Computed values

formula; space group; system; functional; remark; c-axis κ_lat at room temperature [W/(m K)]; expt.
Hg2SSe; R3m; -; DFT-PBEsol; doubtful: two programs disagree under PBEsol; 1.061; -
AlB2N2P; I-4m2; at 20 GPa; DFT-PBEsol; doubtful: two programs disagree under PBEsol; 140.1; -
LaBN2; R-3m; -; DFT-PBEsol; doubtful: two programs disagree under PBEsol; 18.13; -
AlBN2; P-4m2; at 7.5 GPa; DFT-PBEsol; doubtful: two programs disagree under PBEsol; 103.4; -
In3Ga2As4Sb; R3m; -; DFT (r2SCAN); doubtful; 5.960; -
BeZnSe2; I-42d; -; DFT-PBEsol; doubtful: two programs disagree under PBEsol; 17.31; -
Al5P2Sb3; R3m; -; DFT (r2SCAN); doubtful; 18.03; -
GaS; R-3m; -1.5% uniaxial strain along [0001]; rev-vdW-DF2; doubtful: two programs disagree under rev-vdW-DF2; 3.330; unstrained GaS (P63/mmc): thermal conductivity = 10 W/(m K) (single crystal, in the basal plane, 295 K, steady-state heat flow)
AgCu2AsSe4; I-42m; -; DFT-PBEsol; doubtful; 1.166; -
Al2CO; R-3m; at 6 GPa; DFT (r2SCAN); doubtful; 19.15; -
MgCd3HgSe5; R3m; -; DFT (r2SCAN); doubtful: two programs disagree under PBEsol; 0.863; -
Cd2Zn3S2Te3; R3m; -; DFT (r2SCAN); doubtful; 2.090; -
HgZn7S6Te2; P3m1; +2% biaxial strain in the (0001) plane; DFT (r2SCAN); doubtful; 1.648; -
wurtzite gallium phosphide; -; +3% biaxial strain in the (11-20) plane; DFT (r2SCAN); doubtful: two programs disagree under PBEsol; 60.83; unstrained GaP (cubic, F-43m): thermal conductivity = 75.2 W/(m K) (298 K)
HgGaAsS; R3m; -; DFT-PBEsol; doubtful; 2.618; -
ordered Mg0.25Zn0.75Se; P3m1; -; DFT-PBEsol; doubtful; 9.322; -